{"compound": "(C2H6)(CH4)(HCl)2(PCl2F)", "space_group": "P-1", "method": "the Bethe-Salpeter equation (on r²SCAN's bands)", "binding energy of the lowest singlet exciton by the Bethe-Salpeter equation [eV]": 2.644, "height of the lowest singlet exciton above the lowest triplet [meV]": 1407.9, "best-polarised oscillator strength of the first bright exciton [per nm³]": 1.3, "total oscillator strength of the first bright exciton [per nm³]": 0.44, "separation of the lowest singlet from the first that isn't dark [meV]": 0.000, "height of the first bright exciton above the lowest singlet [meV]": 0.000}
{"compound": "CoPd2Be15 intermetallic", "space_group": "No. 156", "system": "spin-orbit: if heavy", "method": "phonons alone in r²SCAN, at 300 K", "phonon-limited resistivity at 300 K [μΩ cm]": 13.03, "mean free path of electrons at 300 K in r2SCAN, with any correction for spin-orbit coupling [nm]": 20.8}
{"compound": "hafnium oxide (HfO2)", "space_group": "No. 60", "method": "HSE06", "calculated least direct gap [eV]": 6.45, "density [g/cm³]": 9.49, "energy above competing phases [meV/atom]": 22, "lab value": "HfO2 (phase not stated): smallest direct gap 5.9 eV; HfO2 (tetragonal, P42/nmc): density 10.01 g/cm³ (theoretical density)"}
{"compound": "Li4TeO5", "space_group": "No. 87", "method": "r2SCAN", "volume [Å³/atom]": 9.2, "lab value": "Li4TeO5 (P-1): volume 9.12 Å³/atom (diffraction)"}